{"formula": "AuLiS2(100) surface", "sg": "C2/m, no. 12", "case": "13.4 Å thick film", "xc": "AM05", "conduction band minimum below the vacuum level [eV]": 5.52}
{"formula": "ScBr3", "case": "two-dimensional structure", "xc": "sX-LDA", "conduction band minimum below the vacuum level [eV]": 3.97}
{"formula": "Rh5Cr(010) surface", "sg": "Cmmm, no. 65", "case": "11.2 Å thick film", "xc": "r2SCAN+rVV10", "DOS within ~0.2 eV of EF [states/eV per atom]": 1.115, "degree of spin polarisation around EF [%]": 27.44, "maximum local spin moment [Bohr magnetons]": 2.613}
{"formula": "SrO2", "sg": "Immm", "xc": "DFT-PBEsol", "cell volume per atom [A^3/atom]": 15.0, "experiment": "SrO2 (I4/mmm): volume 13.76 Å³/atom (diffraction)"}
{"formula": "V2Pd", "sg": "Fmmm", "xc": "DFT-r2SCAN", "DOS within ~0.4 eV of EF [states/eV per atom]": 1.489}
{"formula": "ordered Ag2Te0.5S2.5", "sg": "I4/m, no. 87", "xc": "WC", "cell volume per atom [A^3/atom]": 18.6}
{"formula": "Cd5HgS3TeSe2", "sg": "Cm", "xc": "r2SCAN0", "calculated E_gap [eV]": 1.96}
{"formula": "Al5Co4Rh(110) surface", "sg": "P4/mmm, no. 123", "case": "8.1 Å thick film", "xc": "DFT-HSE06", "calculated E_gap [eV]": 0.00}
{"formula": "BiInS3", "sg": "Pnma", "xc": "PET-MAD-S 1.6 (machine-learned potential)", "lowest optical phonon frequency at Γ (imaginary shown as negative) [cm⁻¹]": 25.30}
{"formula": "HfPo", "sg": "Fm-3m, no. 225", "xc": "DFT-PBEsol", "DOS within ~0.2 eV of EF [states/eV per atom]": 1.054, "average Fermi velocity [10⁵ m/s]": 5.250}
{"formula": "ZrPbTl2Se4", "sg": "C2/c, no. 15", "case": "Hf(Zr) defect, sublattice concentration 1/4", "xc": "DD-PBE0", "calculated largest energy gap near the Fermi level [eV]": 0.978, "calculated energy gap between occupied and unoccupied states [eV]": 0.978}
{"formula": "Nb5Si3", "sg": "I4/mcm, no. 140", "case": "Sc(Nb) defect (site 3 of 3), doped with 10% scandium", "xc": "DFT-PBEsol", "DOS within ~0.4 eV of EF [states/eV per atom]": 0.401}